{"compound": "zinc-blende BP", "method": "HSE", "computed smallest direct gap [eV]": 4.413, "experiment": "BP (F-43m): smallest direct gap 4.25 eV (film, photo- and electroreflectance)"}
{"compound": "rhombohedral ordered Mg₀.₅Zn₀.₅O(11-20) slab", "space_group": "No. 166", "system": "9.0 Å film", "method": "HSE06@PBE", "computed smallest direct gap [eV]": 2.880, "experiment": "Mg0.5Zn0.5O (alloy, P63mc): band gap 4.5 eV (film)"}
{"compound": "trigonal Mg₂SnS₃", "space_group": "No. 164", "method": "HSE06@PBE", "computed smallest direct gap [eV]": 2.106}
{"compound": "monoclinic NaOH(010) slab", "system": "5.1 Å film", "method": "HSE06@PBE", "computed smallest direct gap [eV]": 4.081}
{"compound": "orthorhombic Ga₃As₂Sb(010) slab", "space_group": "No. 44", "system": "12.5 Å film", "method": "GGA-PBE", "computed smallest direct gap [eV]": 0.571}
{"compound": "orthorhombic Ga₃PAs₂(100) slab", "space_group": "No. 44", "system": "7.9 Å film", "method": "HSE06@PBE", "computed smallest direct gap [eV]": 1.924}
{"compound": "rhombohedral Al₂CO(11-20) slab", "space_group": "No. 160", "system": "9.7 Å film", "method": "HSEsol", "computed smallest direct gap [eV]": 0.903}
{"compound": "tetragonal Bi₂O₂Se(101) slab", "space_group": "No. 139", "system": "7.5 Å film", "method": "GGA-PBE", "computed smallest direct gap [eV]": 1.866}
{"compound": "chalcopyrite CuGaS₂", "method": "HSEsol", "computed smallest direct gap [eV]": 1.888, "experiment": "band gap 2.5 eV (chalcopyrite, 298 K, direct)"}
{"compound": "wurtzite ZnS", "space_group": "P63mc", "system": "(11-20) surface, 3.8 Å film", "method": "HSE06@PBE", "computed smallest direct gap [eV]": 4.234, "experiment": "bulk ZnS (2H, P63mc): band gap 3.91 eV (2 K, gap at Gamma)"}
{"compound": "beta-Ga₂O₃(100) slab", "space_group": "No. 12", "system": "17.9 Å film", "method": "HSE06@PBE", "computed smallest direct gap [eV]": 3.982, "experiment": "bulk Ga2O3 (β, C2/m): smallest direct gap 4.9 eV (ARPES)"}
{"compound": "tetragonal SrZnPF", "space_group": "No. 129", "method": "PBE0@PBE", "computed smallest direct gap [eV]": 2.414}
{"compound": "Si₄H", "system": "two-dimensional crystal, with F for the outermost H", "method": "r²SCAN", "computed smallest direct gap [eV]": 1.749}
{"compound": "monoclinic GaAl₃PSb₃(010) slab", "space_group": "No. 8", "system": "8.5 Å film", "method": "HSE", "computed smallest direct gap [eV]": 1.758}
{"compound": "rhombohedral CaPbTe₂", "space_group": "No. 166", "method": "PBE0@PBE", "computed smallest direct gap [eV]": 2.565}
{"compound": "ZnPtAs2", "space_group": "R3m", "system": "(11-20) surface, 4.0 Å film", "method": "GGA-PBEsol", "computed smallest direct gap [eV]": 0.636}
{"compound": "rhombohedral CdZnSeTe(11-20) slab", "space_group": "No. 160", "system": "8.6 Å film", "method": "GGA-PBEsol", "computed smallest direct gap [eV]": 1.496}
{"compound": "lonsdaleite (C)", "space_group": "No. 194", "method": "PBE+D3", "computed smallest direct gap [eV]": 4.968, "experiment": "C (diamond, Fd-3m): smallest direct gap 7.12 eV (single crystal, 133 K, reflectance)"}
{"compound": "Ge3Si", "space_group": "C2/m", "system": "(100) surface, 6.5 Å film, hydrogen-capped", "method": "HSE06@PBE", "computed smallest direct gap [eV]": 1.758}
{"compound": "orthorhombic Cs₃BrI₂", "space_group": "No. 65", "method": "GGA-PBEsol", "computed smallest direct gap [eV]": 3.866}
{"compound": "rhombohedral Bi₂Te₃", "system": "two-dimensional crystal, 2 layers", "method": "DFT-LDA", "computed smallest direct gap [eV]": 0.623, "experiment": "bulk Bi2Te3 (R-3m): smallest direct gap 0.18 eV"}
{"compound": "orthorhombic KNaTe", "space_group": "No. 62", "method": "r²SCAN", "computed smallest direct gap [eV]": 2.660}
{"compound": "wurtzite AlAs(11-20) slab", "system": "4.0 Å film", "method": "RPBE", "computed smallest direct gap [eV]": 2.210, "experiment": "bulk AlAs (F-43m): smallest direct gap 3.02 eV (300 K)"}
{"compound": "Janus SnSSe", "system": "two-dimensional crystal, 4 layers", "method": "HSEsol", "remark": "doubtful: the run may have ended in a false, metastable or unconverged electronic or spin state", "computed smallest direct gap [eV]": 1.634}